Calculated properties

Crystal & Space group & Case & Method & Result & measured \\
\hline
AsGaInSb & Pmm2 & - & GGA-PBE & a-axis lattice constant 4.360 Å; unit-cell edge length b 4.396 Å; unit-cell edge length c 6.227 Å; ρ 5.304 g/cm^3; average nearest-neighbor distance 2.626 Å; distance from gallium to the closest atom in its first coordination shell 2.569 Å & - \\
CoLa₃O₆ & Cmc2₁ & - & PBE+U & a-axis lattice constant 9.461 Å; unit-cell edge length b 11.87 Å; unit-cell edge length c 5.698 Å & - \\
InAl2P3 & Pmm2 & -3.6% biaxial strain in the (010) plane & GGA-PBE & a-axis lattice constant 3.848 Å; unit-cell edge length b 12.30 Å; unit-cell edge length c 5.444 Å; ρ 3.373 g/cm^3; average nearest-neighbor distance 2.376 Å; distance from aluminum to the closest atom in its first coordination shell 2.331 Å & - \\
CdPd₅Se & P4/mmm & - & GGA-PBEsol & a-axis lattice constant 3.997 Å; unit-cell edge length c 6.985 Å; ρ 10.77 g/cm^3; average nearest-neighbor distance 2.591 Å & a = 4.006, c = 7.005 Å (powder XRD) \\